{"formula": "C₁₉H₁₆N₂O₄", "sg": "P1", "xc": "r²SCAN+rVV10", "modulus of rigidity [GPa]": 8.6, "Young's modulus [GPa]": 22.4, "Poisson ratio": 0.30, "density ρ [g/cm³]": 1.51, "bulk modulus under hydrostatic loading [GPa]": 13.2, "universal anisotropy index A^U": 12}
{"formula": "CoC4N6", "sg": "Pnnm", "xc": "r²SCAN", "modulus of rigidity [GPa]": 11.8, "Young's modulus [GPa]": 29.3, "Poisson ratio": 0.24, "density ρ [g/cm³]": 2.02, "bulk modulus under hydrostatic loading [GPa]": 8.1, "universal anisotropy index A^U": 12}
{"formula": "half-Heusler magnesium silver antimonide", "xc": "r²SCAN+rVV10", "modulus of rigidity [GPa]": 21.6, "Young's modulus [GPa]": 58.7, "Poisson ratio": 0.36, "density ρ [g/cm³]": 6.19, "bulk modulus under hydrostatic loading [GPa]": 68.7, "universal anisotropy index A^U": 2.6, "expt.": "MgAgSb (I-4c2): Young's modulus 55 GPa (polycrystal, nanostructure, indentation)"}
{"formula": "La2CuTiS5", "sg": "Cmc21", "xc": "r²SCAN", "modulus of rigidity [GPa]": 42.2, "Young's modulus [GPa]": 108, "Poisson ratio": 0.28, "density ρ [g/cm³]": 4.91, "bulk modulus under hydrostatic loading [GPa]": 79.0, "universal anisotropy index A^U": 0.23}
{"formula": "Hf2Ir3Al9", "sg": "Cmcm", "xc": "r²SCAN", "modulus of rigidity [GPa]": 107, "Young's modulus [GPa]": 263, "Poisson ratio": 0.23, "density ρ [g/cm³]": 8.94, "bulk modulus under hydrostatic loading [GPa]": 163, "universal anisotropy index A^U": 0.02}
{"formula": "SrYAgTe₂S", "sg": "Cmcm", "xc": "r²SCAN+rVV10", "modulus of rigidity [GPa]": 28.9, "Young's modulus [GPa]": 72.6, "Poisson ratio": 0.26, "density ρ [g/cm³]": 5.75, "bulk modulus under hydrostatic loading [GPa]": 49.3, "universal anisotropy index A^U": 0.09}
{"formula": "Sr₅Ca₂", "sg": "C2/c", "xc": "r²SCAN", "modulus of rigidity [GPa]": 7.1, "Young's modulus [GPa]": 18.2, "Poisson ratio": 0.27, "density ρ [g/cm³]": 2.34, "bulk modulus under hydrostatic loading [GPa]": 13.4, "universal anisotropy index A^U": 1.0}
{"formula": "CaZr₂Zn₃", "sg": "P4/mmm", "xc": "r²SCAN", "modulus of rigidity [GPa]": 41.7, "Young's modulus [GPa]": 106, "Poisson ratio": 0.27, "density ρ [g/cm³]": 5.80, "bulk modulus under hydrostatic loading [GPa]": 78.3, "universal anisotropy index A^U": 0.83}
{"formula": "La3Ir2Pt2Si4", "sg": "Immm", "xc": "r²SCAN", "modulus of rigidity [GPa]": 60.4, "Young's modulus [GPa]": 158, "Poisson ratio": 0.31, "density ρ [g/cm³]": 9.89, "bulk modulus under hydrostatic loading [GPa]": 139, "universal anisotropy index A^U": 0.17}
{"formula": "La5SnTe4", "sg": "I4/m", "xc": "r²SCAN+rVV10", "modulus of rigidity [GPa]": 29.3, "Young's modulus [GPa]": 75.3, "Poisson ratio": 0.28, "density ρ [g/cm³]": 6.43, "bulk modulus under hydrostatic loading [GPa]": 57.9, "universal anisotropy index A^U": 3.0}
{"formula": "Mg₃NiRh₂", "sg": "Cmmm", "xc": "r²SCAN", "modulus of rigidity [GPa]": 61.8, "Young's modulus [GPa]": 157, "Poisson ratio": 0.27, "density ρ [g/cm³]": 6.47, "bulk modulus under hydrostatic loading [GPa]": 115, "universal anisotropy index A^U": 0.46}
{"formula": "Gd2Mo3O12", "sg": "Pba2", "xc": "r²SCAN", "modulus of rigidity [GPa]": 28.9, "Young's modulus [GPa]": 71.0, "Poisson ratio": 0.23, "density ρ [g/cm³]": 4.53, "bulk modulus under hydrostatic loading [GPa]": 41.6, "universal anisotropy index A^U": 0.19, "expt.": "Gd2Mo3O12 (phase not stated): density 4.58 g/cm³ (single crystal)"}
{"formula": "WO(PO₄)", "sg": "P2₁2₁2₁", "xc": "r²SCAN+U", "modulus of rigidity [GPa]": 56.1, "Young's modulus [GPa]": 130, "Poisson ratio": 0.16, "density ρ [g/cm³]": 5.05, "bulk modulus under hydrostatic loading [GPa]": 63.6, "universal anisotropy index A^U": 0.23}
{"formula": "PdZnAl", "sg": "I4mm", "xc": "r²SCAN", "modulus of rigidity [GPa]": 43.7, "Young's modulus [GPa]": 119, "Poisson ratio": 0.36, "density ρ [g/cm³]": 7.75, "bulk modulus under hydrostatic loading [GPa]": 141, "universal anisotropy index A^U": 4.8}
{"formula": "W₂B₃", "sg": "Imm2", "xc": "r²SCAN", "modulus of rigidity [GPa]": 241, "Young's modulus [GPa]": 586, "Poisson ratio": 0.21, "density ρ [g/cm³]": 13.7, "bulk modulus under hydrostatic loading [GPa]": 342, "universal anisotropy index A^U": 0.06}
{"formula": "CaZnSi₂O₆", "sg": "C2/c", "xc": "r²SCAN", "modulus of rigidity [GPa]": 51.6, "Young's modulus [GPa]": 130, "Poisson ratio": 0.26, "density ρ [g/cm³]": 3.44, "bulk modulus under hydrostatic loading [GPa]": 81.0, "universal anisotropy index A^U": 1.4, "expt.": "bulk modulus 109.6 GPa (single crystal, high-pressure single-crystal X-ray diffraction)"}
{"formula": "C14H14F2N2NiO10S2", "sg": "P-1", "xc": "r²SCAN+rVV10", "modulus of rigidity [GPa]": 7.1, "Young's modulus [GPa]": 18.9, "Poisson ratio": 0.32, "density ρ [g/cm³]": 2.04, "bulk modulus under hydrostatic loading [GPa]": 15.8, "universal anisotropy index A^U": 3.4}
{"formula": "L12 MgAg₃", "xc": "r²SCAN", "modulus of rigidity [GPa]": 24.4, "Young's modulus [GPa]": 67.0, "Poisson ratio": 0.37, "density ρ [g/cm³]": 8.27, "bulk modulus under hydrostatic loading [GPa]": 87.9, "universal anisotropy index A^U": 3.9}
{"formula": "Ca₂In₂O₅", "sg": "Pnma", "xc": "r²SCAN", "modulus of rigidity [GPa]": 46.4, "Young's modulus [GPa]": 122, "Poisson ratio": 0.31, "density ρ [g/cm³]": 5.07, "bulk modulus under hydrostatic loading [GPa]": 106, "universal anisotropy index A^U": 0.16}
{"formula": "AgGeF6", "sg": "P-1", "xc": "r²SCAN", "modulus of rigidity [GPa]": 17.3, "Young's modulus [GPa]": 43.4, "Poisson ratio": 0.26, "density ρ [g/cm³]": 4.72, "bulk modulus under hydrostatic loading [GPa]": 27.4, "universal anisotropy index A^U": 6.0}
{"formula": "ScCo₄Sn₄Ge₂", "sg": "I-42m", "xc": "r²SCAN", "modulus of rigidity [GPa]": 60.7, "Young's modulus [GPa]": 157, "Poisson ratio": 0.29, "density ρ [g/cm³]": 8.04, "bulk modulus under hydrostatic loading [GPa]": 125, "universal anisotropy index A^U": 0.63}
{"formula": "La2MnFe2", "sg": "C2/m", "xc": "r²SCAN", "modulus of rigidity [GPa]": 21.9, "Young's modulus [GPa]": 57.2, "Poisson ratio": 0.31, "density ρ [g/cm³]": 6.59, "bulk modulus under hydrostatic loading [GPa]": 48.9, "universal anisotropy index A^U": 0.72}
{"formula": "YMgBi₂", "sg": "P4/nmm", "xc": "r²SCAN+rVV10", "modulus of rigidity [GPa]": 27.0, "Young's modulus [GPa]": 69.3, "Poisson ratio": 0.28, "density ρ [g/cm³]": 7.98, "bulk modulus under hydrostatic loading [GPa]": 53.0, "universal anisotropy index A^U": 0.27}
{"formula": "HfZr₂Ir₂CuAl₃", "sg": "Amm2", "xc": "r²SCAN", "modulus of rigidity [GPa]": 75.5, "Young's modulus [GPa]": 196, "Poisson ratio": 0.30, "density ρ [g/cm³]": 9.69, "bulk modulus under hydrostatic loading [GPa]": 164, "universal anisotropy index A^U": 1.2}
{"formula": "FePt₈Cu₂", "sg": "C2/m", "xc": "r²SCAN", "modulus of rigidity [GPa]": 76.3, "Young's modulus [GPa]": 207, "Poisson ratio": 0.36, "density ρ [g/cm³]": 18.2, "bulk modulus under hydrostatic loading [GPa]": 239, "universal anisotropy index A^U": 0.65}
{"formula": "ordered Sr₂Ga₀.₅Al₀.₅", "sg": "P4/mmm", "xc": "r²SCAN", "modulus of rigidity [GPa]": 14.9, "Young's modulus [GPa]": 36.0, "Poisson ratio": 0.21, "density ρ [g/cm³]": 3.23, "bulk modulus under hydrostatic loading [GPa]": 20.4, "universal anisotropy index A^U": 0.20}
{"formula": "CaLa₂PtO₆", "sg": "P2₁/c", "xc": "r²SCAN", "modulus of rigidity [GPa]": 58.1, "Young's modulus [GPa]": 154, "Poisson ratio": 0.33, "density ρ [g/cm³]": 7.33, "bulk modulus under hydrostatic loading [GPa]": 151, "universal anisotropy index A^U": 0.62}
{"formula": "Ca3Ni6Sn5", "sg": "Immm", "xc": "r²SCAN", "modulus of rigidity [GPa]": 39.2, "Young's modulus [GPa]": 101, "Poisson ratio": 0.29, "density ρ [g/cm³]": 6.77, "bulk modulus under hydrostatic loading [GPa]": 77.8, "universal anisotropy index A^U": 0.62}
{"formula": "Hf2TiC3", "sg": "P-3m1", "xc": "r²SCAN", "modulus of rigidity [GPa]": 189, "Young's modulus [GPa]": 453, "Poisson ratio": 0.20, "density ρ [g/cm³]": 10.4, "bulk modulus under hydrostatic loading [GPa]": 247, "universal anisotropy index A^U": 0.00}
{"formula": "Sc6As3P2Se", "sg": "C2/m", "xc": "r²SCAN", "modulus of rigidity [GPa]": 66.5, "Young's modulus [GPa]": 162, "Poisson ratio": 0.22, "density ρ [g/cm³]": 4.42, "bulk modulus under hydrostatic loading [GPa]": 95.3, "universal anisotropy index A^U": 0.29}
{"formula": "CaCu₂Al₃", "sg": "P6/mmm", "xc": "r²SCAN", "modulus of rigidity [GPa]": 68.4, "Young's modulus [GPa]": 163, "Poisson ratio": 0.19, "density ρ [g/cm³]": 4.06, "bulk modulus under hydrostatic loading [GPa]": 88.6, "universal anisotropy index A^U": 0.05}
{"formula": "MnCo₃B₄", "sg": "Pm", "xc": "r²SCAN", "modulus of rigidity [GPa]": 142, "Young's modulus [GPa]": 363, "Poisson ratio": 0.27, "density ρ [g/cm³]": 7.30, "bulk modulus under hydrostatic loading [GPa]": 265, "universal anisotropy index A^U": 0.53}